| formula | space group | system | functional | remark | v_L (polycrystal) [km/s] | speed of sound (shear waves, polycrystal) [km/s] | Debye temperature from elastic constants [K] | observed |
|---|---|---|---|---|---|---|---|---|
| YPtSb | F-43m | - | PET-OMAD-S (machine-learned potential) | - | 4.250 | 2.329 | 271.0 | longitudinal speed of sound = 4.409 km/s (polycrystal, 92.4% dense, ultrasonic pulse echo), transverse speed of sound = 2.512 km/s (polycrystal, 92.4% dense, ultrasonic pulse echo), Debye temperature = 283 K (polycrystal, 92.4% dense, from elastic constants, from ultrasonic pulse-echo speeds of sound) |
| Sn2GeSi | Cm | - | GGA-PBEsol | - | 3.962 | 2.109 | 250.7 | - |
| monoclinic AlIn3P3Sb | Pm | - | PET-OMat-S (machine-learned potential) | - | 4.571 | 2.542 | 280.8 | - |
| half-Heusler HfIrAs | - | - | GGA-PBEsol | - | 4.407 | 2.163 | 272.2 | - |
| Hf5GeN8 | R-3m | - | GGA-PBEsol | - | 5.654 | 2.828 | 405.6 | - |
| tetragonal BeZn2CdSe4 | P-42m | - | GGA-PBEsol | - | 4.358 | 2.276 | 269.9 | - |
| In4Al2NSb2As3 | Pm | - | GGA-PBEsol | - | 4.182 | 2.197 | 247.6 | - |
| cubic Cs2SrCaI6 | Fm-3m | - | PET-MAD-S 1.6 (machine-learned potential) | - | 2.515 | 1.380 | 124.5 | - |
| orthorhombic Sc8In2AlGa | Imm2 | - | HSE06 hybrid DFT | - | 5.534 | 3.187 | 375.7 | - |
| cubic BeO | Pm-3n | - | PET-OMAD-S (machine-learned potential) | - | 10.81 | 6.003 | 979.6 | BeO (P63mc): longitudinal speed of sound = 11636 m/s (ceramic, 99.5% pure, density 2.86 g/cm3, goniometric acoustic velocity), Debye temperature = 1173 K; BeO (wurtzite, P63mc): transverse speed of sound = 7.279 km/s (298 K, Hill average from single-crystal constants, ultrasonic pulse) |
| cubic TiFe2Pb | Fm-3m | - | PET-OMat-S (machine-learned potential) | - | 4.922 | 2.703 | 368.2 | - |
| cubic Ti4IrRh3Sb4 | P-43m | - | GGA-PBEsol | - | 5.297 | 2.684 | 337.4 | - |
| monoclinic LaY2Fe3Si6 | C2/m | - | GGA-PBEsol | - | 6.220 | 3.288 | 429.6 | - |
| GaAlB2N4 | Cm | - | GGA-PBEsol | - | 10.44 | 6.096 | 995.2 | - |
| cubic AgNiP | F-43m | - | PET-OMat-S (machine-learned potential) | - | 4.424 | 1.537 | 209.9 | - |
| monoclinic IrCuAl4 | C2/m | - | GGA-PBEsol | - | 5.532 | 2.827 | 390.8 | - |
| cubic KTaO3 | Pm-3m | Pm-3m starting model | PET-OMAD-S (machine-learned potential) | - | 7.081 | 4.129 | 585.0 | Debye temperature = 594 K (cubic perovskite, from elastic constants, low-temperature limit) |
| orthorhombic CsCoS2 | Immm | - | GGA-PBEsol | - | 2.902 | 1.436 | 162.5 | - |
| orthorhombic ordered Ge0.1Si0.9 | Imm2 | - | GGA-PBEsol | - | 8.049 | 4.781 | 577.8 | - |
| triclinic Hf3Zr3C | P1 | - | GGA-PBEsol | - | 4.484 | 2.477 | 302.8 | - |
| monoclinic Ca4Ir2PdPtZn2 | Cm | - | GGA-PBEsol | - | 4.138 | 2.146 | 263.0 | - |
| tetragonal NbV3Pt6Zn2 | I4mm | - | GGA-PBEsol | - | 5.116 | 2.795 | 383.1 | - |
| triclinic Sr4ZrPb3O12 | P-1 | - | GGA-PBEsol | - | 5.397 | 2.909 | 397.5 | - |
| monoclinic HfZr2BC | C2/c | - | GGA-PBEsol | doubtful: it relaxed to a cell whose proportions differ from the given one's by over 8% | 5.946 | 3.489 | 459.6 | - |
| SnPtO4 | Fdd2 | - | GGA-PBEsol | - | 4.575 | 2.879 | 418.2 | - |
| Sr2AgAuCu2Si4 | C222 | - | HSE12s | - | 4.857 | 2.820 | 349.6 | - |
| orthorhombic Y2Ti3MnAl4C2 | Fmmm | - | GGA-PBEsol | not the ground state | 6.822 | 3.926 | 512.9 | - |
| cubic YRhSe | F-43m | - | SevenNet-0 (machine-learned potential) | - | 4.123 | 1.370 | 166.8 | - |
| monoclinic Sc4S7O | Cm | - | GGA-PBEsol | - | 6.469 | 3.339 | 424.6 | - |
| cubic NaCu2 | Fd-3m | - | PET-MAD-S 1.6 (machine-learned potential) | - | 4.547 | 2.550 | 341.2 | - |
| tetragonal BaSrW2O8 | I-4 | - | GGA-PBEsol | - | 4.022 | 2.097 | 280.3 | - |
| tetragonal Hf3TiMo2Pt2 | I4mm | - | GGA-PBEsol | - | 4.415 | 2.141 | 278.2 | - |